Simulation summary

VCr2Co6Al3 (Immm); PET-OMat-S (machine-learned potential); volume 11.7 Å³ per atom
CoB (Cmcm); r2SCAN+rVV10; volume 7.6 Å³ per atom [measured: CoB (Pnma): volume 7.86 Å³/atom (diffraction)]
MgZrN2 (R-3m), biaxial ε∥ = -2%, (0001) plane; GGA-PBEsol; volume 11.0 Å³ per atom
In5N4P (R3m), under uniaxial strain of -0.75% in the [0001] direction; r²SCAN; volume 17.3 Å³ per atom